alpha-gallium mononitride, (101̄0) face, 8.3 Å thick by DFT (r2SCAN) => electron affinity (EA) 3.88 eV [lab value: electron affinity = 4.06 eV ((10-10) face, scanning tunnelling spectroscopy in vacuum)]
hafnium(IV) carbide (HfC) (P6₃mc), V(C)× (site 2 of 2), C-rich case, periodic cell with 32 atoms by MS2 (remark: doubtful: it includes the strain energy of another functional's geometry) => formation energy 2.09 eV
15R-zinc monosulfide by HSE06+D4 => theoretical band-gap energy 3.50 eV [lab value: ZnS (sphalerite, F-43m): band gap = 3.6 eV (at Γ)]
Al₅As₄Sb (R3m) by PET-OMAD-S (machine-learned potential) => isotropic shear modulus μ (Hill approximation) 33.00 GPa, Young's modulus (Voigt–Reuss–Hill average) 84.08 GPa, C11 110.0 GPa, C12 39.74 GPa, C13 33.55 GPa, C33 124.6 GPa
wurtzite indium monoantimonide, (101̄0) face, 4.0 Å thick by hybrid DFT (HSE06) => ionization energy 5.24 eV [lab value: InSb (F-43m): ionisation energy = 4.8 eV (sum of gap and electron affinity)]
niobium tetratelluride (NbTe₄) (P4/mcc), (110) face, 18.7 Å thick by DFT-PBE => work function Φ 4.00 eV
AgO₄I (I4₁/a), (001) face, 8.8 Å thick by SevenNet-0 (machine-learned potential) => specific surface energy 0.09 J/m^2
MgZnSiGeO6 (R3) by DFT-PBEsol => electron effective mass m* 0.30 m0
Sc3In2N5 (R-3m), neutral N vacancy (next to 6 Sc), 30-atom cell by DFT-PBEsol => average outward movement of the atoms coordinating the defect site 0.100 Å, largest host-atom relaxation distance 0.104 Å
CaLi2, (10-10) film, about 11 Å thick, with Ba for the outermost Ca by BLYP => work function Φ 1.97 eV
sodium bismuth disulfide (NaBiS₂) (R3̄m) by HSE06@PBE => theoretical smallest direct gap 2.252 eV [lab value: NaBiS2 (alloy, Fm-3m): band gap = 1.4 eV (nanostructure, optical absorption)]
NbSSe (P3̄m1), nanosheet, 3L by PBE+D3(BJ) => ⟨dNN⟩ 2.508 Å, z_max − z_min of the atomic positions 15.51 Å, average spacing between adjacent layers 6.129 Å
HfZrN2 (P-6m2), O substituting for N, 1 in 18 by DFT-PBE => mean density of states in a window of roughly ±0.4 eV centred on EF 0.266 states/eV per atom
Sn₃GeO₈ (Pmmm), Al(Sn) (site 1 of 3), 1 out of 6 by DFT-PBEsol => substitutional energy -1.30 eV
AuAg₃, (0001)-oriented film, approximately 7 Å thick, with Cu on the outermost Ag sites by DFT-PBE => ⟨dNN⟩ 2.734 Å, z_max − z_min of the atomic positions 4.625 Å
MgIr₂O₄ (Fd3̄m), Mg(Ir)×, periodic cell with 28 atoms by DFT-PBEsol => average outward movement of the atoms coordinating the defect site 0.038 Å, largest host-atom relaxation distance 0.068 Å